DFT results

Mg3Sn2ZnO6 (Pm) by r²SCAN+rVV10 -> computed smallest direct gap 2.554 eV
zinc-blende SrO by WC -> computed smallest direct gap 3.267 eV; vs experiment: SrO (phase not stated): smallest direct gap 5.79 eV (2 K, at X)
K2Li2SeTe (P4mm, no. 99) by HISS -> computed smallest direct gap 3.608 eV, shear modulus (Hill average) 14.73 GPa, Young's modulus (Hill average) 36.56 GPa, elastic constant C11 47.24 GPa, elastic constant C12 9.32 GPa, elastic constant C13 15.62 GPa
NaIn2GaBr4 (P2/m, no. 10) by GW (G0W0@r²SCAN) -> computed smallest direct gap 2.521 eV
Ca4SSe3 (Cmmm) by PBEsol+D3(BJ) -> computed smallest direct gap 1.996 eV
BaLaAgS3 (Cmcm, no. 63), under uniaxial strain of +3% in the [001] direction, other dimensions fixed by HSE06 hybrid DFT -> computed smallest direct gap 2.972 eV, energy relative to the unstrained cell 5.642 meV/atom, uniaxial stress, positive in tension 2.178 GPa
TeS2 (C2, no. 5) by M05-2X -> computed smallest direct gap 4.876 eV
NaLiSn2Br6 (R3, no. 146) by DD-RSH-CAM -> computed smallest direct gap 4.579 eV
AgPbIrH6 (P3m1, no. 156) by DFT (PBEsol) -> computed smallest direct gap 2.139 eV
Na2Mg2SbBi (P4mm, no. 99) by HSE06 hybrid DFT -> computed smallest direct gap 1.230 eV, hole mass (harmonic mean over directions) 0.353 m_e
NbOClBr2 (C2) by optB88-vdW -> computed smallest direct gap 1.814 eV
In3GaAlN5 (R3m) by GW (G0W0@r²SCAN) -> computed smallest direct gap 0.817 eV
AlNbO4 (Cmmm), -3% uniaxial strain along [100] by DFT (PBEsol) -> computed smallest direct gap 1.531 eV
NaLiCdO2 (C2/m, no. 12) by HSEsol -> computed smallest direct gap 2.446 eV, shear modulus (Hill average) 26.38 GPa, Young's modulus (Hill average) 68.75 GPa, Poisson's ratio (Hill average) 0.303, longitudinal speed of sound in a polycrystal 4.511 km/s, transverse speed of sound in a polycrystal 2.398 km/s
CsMg4Sb3 (P4/mmm, no. 123), external pressure of 2 GPa by HSE06 hybrid DFT -> computed smallest direct gap 1.423 eV
BaTi2O5 (Pmmn, no. 59) by GW (G0W0@HSE06) -> computed smallest direct gap 5.974 eV
Sn2PAs (R3m) by M06-HF -> computed smallest direct gap 5.956 eV
SrAg2PbCl6 (R-3, no. 148), external pressure of 1.5 GPa by HISS -> computed smallest direct gap 5.334 eV
HfSe2 (R-3m, no. 166), external pressure of 2 GPa by HSE06+D3(BJ) -> computed smallest direct gap 2.145 eV; vs experiment: HfSe2 (1T, P-3m1) at ambient pressure: smallest direct gap 2.02 eV (reflectivity)
MgCN2 (R-3m, no. 166) by DFT-LDA -> computed smallest direct gap 4.349 eV
Ag2MgSiO4 (C2/m, no. 12) by TM -> computed smallest direct gap 1.534 eV
Cs2PtF4Cl2 (I4/mmm, no. 139), -1% uniaxial strain parallel to [001] by DFT-LDA -> computed smallest direct gap 1.828 eV
KHI2 (I4/mcm, no. 140), biaxially strained by +3% in the (001) plane by r²SCAN+D3(BJ)-ATM -> computed smallest direct gap 4.405 eV
LiCuSc2S4 (I-42m, no. 121), in the LiCuSc2Se4 lattice by HSE06 hybrid DFT -> computed smallest direct gap 2.814 eV